Simulation summary

formula	space group	case	expt.	theory	remark	result
NaLaHf₂O₆	I4̄2m	-	-	PBE	doubtful: it includes the strain energy of another functional's geometry	formation energy per atom -3.3 eV atom⁻¹
MgMn6Ga6	P6/mmm	-	-	LDA	doubtful: it includes the strain energy of another functional's geometry	formation energy per atom 0.0 eV atom⁻¹
Ge₂SbAuTe₅	P3m1	+2% biaxial strain in the (0001) plane, other dimensions held	-	PET-OMat-S (machine-learned potential)	-	E_strain 6.614 meV/atom; ⟨σ_∥⟩ (tension positive) 1.820 GPa
WN (tungsten mononitride)	P6₃mc	on the lattice of NbN	-	r2SCAN	-	average nearest-neighbor distance ⟨d_NN⟩ 1.976 Å; avg. NN distance at the W site (4 neighbors) 2.071 Å
RuSe₂ (ruthenium diselenide)	Pnnm	-	-	PET-MAD-S 1.6 (machine-learned potential)	-	bulk modulus B 136 GPa
Al₃GaO₆	Cm	-3% biaxial strain in the (010) plane	-	PBEsol	-	lattice parameter along the a axis 11.60 Å; b 3.012 Å; unit-cell parameter c 5.508 Å; mass per unit volume 4.385 g/cm³; average nearest-neighbor distance ⟨d_NN⟩ 1.774 Å; shortest center-to-vertex distance in the Ga coordination polyhedron 1.904 Å
2H-SiC	P63mc	-	SiC (3-layer polytype, F-43m): highest zone-centre phonon 795 cm⁻¹ (Raman)	WC	without LO-TO splitting	highest optical phonon frequency at Γ 824 1/cm
GeSn2N4	P21/m	-	-	PBEsol	doubtful	directionally averaged hole effective mass (harmonic mean) 4.369 m_e
AgBiO₂	Pmc2₁	-	-	RPBE	-	theoretical bandgap 0.9 eV
Y₂HfGeO₇	Cm	+1.6% uniaxial strain along [010]	-	PBEsol	-	mean atomic volume 15 Å³ per atom
CaMgV₂P₄	P4/mmm	-	-	PBE	-	magnetic moment 0.2 μB/atom
ZrS₂ (zirconium disulfide)	P3̄m1	-	band gap 1.82 eV	GW (G0W0@LDA)	-	theoretical bandgap 1.5 eV
CuPd2AuSn2	P-3m1	at 10 GPa	-	PBE	-	electronic DOS in a window of about ±0.2 eV centered on the Fermi energy 0.255 states/eV per atom
WS₃ (tungsten trisulfide)	P4/nmm	-	-	PET-OMAD-S (machine-learned potential)	-	modulus of rigidity (Hill average) 12.33 GPa; VRH Young's modulus 31.53 GPa; c11 87.34 GPa; c12 58.84 GPa; c13 8.54 GPa; c33 10.19 GPa
SnHfSi2O8	Imm2	at 5 GPa	-	PBEsol	-	lattice parameter along the a axis 6.354 Å; b 6.289 Å; unit-cell parameter c 5.927 Å; mass per unit volume 6.750 g/cm³; average nearest-neighbor distance ⟨d_NN⟩ 1.801 Å; avg. NN distance at the Hf site (6 neighbors) 2.030 Å
In₅GaN₆	Cm	-1.6% uniaxial strain along [001]	-	MACE-MPA-0 (machine-learned potential)	-	mean atomic volume 15 Å³ per atom
PtCuAl₃	P3m1	+2% biaxial strain in the (0001) plane, other dimensions held	-	PBE	-	electronic DOS in a window of about ±0.2 eV centered on the Fermi energy 0.194 states/eV per atom; E_strain 10.69 meV/atom; ⟨σ_∥⟩ (tension positive) 5.232 GPa
Ta₂WCo₉	R3m	+1.5% uniaxial strain along [11-20]	-	PBE	-	electronic DOS in a window of about ±0.4 eV centered on the Fermi energy 0.975 states/eV per atom
WMo₃Se₇Te	P3m1	-	-	PBE+D3(BJ)	-	formation energy per atom -0.6 eV atom⁻¹
PtSe2	-	sheet, +1.2% biaxial strain in its plane	-	PBEsol	-	electron affinity χ 4.4 eV
Zr₂PtNiSi₄	Pm	-	-	LDA	-	mean atomic volume 16 Å³ per atom
MgZn₄O₅	I4̄m2	+3% biaxial strain in the (110) plane	-	WC	-	directionally averaged hole effective mass (harmonic mean) 0.555 m_e
Ta2VO6	Cmmm	-	-	PBE	-	magnetic moment 0.3 μB/atom
D03-ordered triiron aluminide	-	-	band gap 0 eV (metallic, no gap)	WC	-	theoretical bandgap 0.0 eV
NiAs-type PtSb	P63/mmc	-2% biaxial strain in the (11-20) plane	-	PET-OMAD-S (machine-learned potential)	without LO-TO splitting	highest optical phonon frequency at Γ 206 1/cm
MnCo3PbGe3	R3	-	-	MACE-MPA-0 (machine-learned potential)	-	bulk modulus B 101 GPa
CoPtNi₂	C2/m	-	-	EAM (force field)	without LO-TO splitting	highest optical phonon frequency at Γ 294 1/cm
Hg2TeS	Fmmm	-	-	LDA	-	electronic DOS in a window of about ±0.2 eV centered on the Fermi energy 0.463 states/eV per atom
Zn₄S₂SeTe	P3m1	P3m1 order with 30% unlike pairs	-	PBE	-	mass per unit volume 4.750 g/cm³; average nearest-neighbor distance ⟨d_NN⟩ 2.420 Å; lattice parameter along the a axis 4.030 Å; unit-cell parameter c 26.46 Å
HfTiO₄ (hafnium titanate)	Pmn2₁	+2.25% shear strain between [001] and [010]	-	PBE	-	average electron effective mass 1.10 m_e
WMoSeTe3	P3m1	-	-	rev-vdW-DF2	-	lattice parameter along the a axis 3.474 Å; unit-cell parameter c 13.84 Å; mass per unit volume 8.511 g/cm³; average nearest-neighbor distance ⟨d_NN⟩ 2.674 Å; shortest center-to-vertex distance in the Mo coordination polyhedron 2.719 Å; largest Mo–ligand distance in the first coordination shell 2.722 Å
WMoO₄	Cm	-	-	PBE0@PBE	-	theoretical minimum vertical band gap 2.820 eV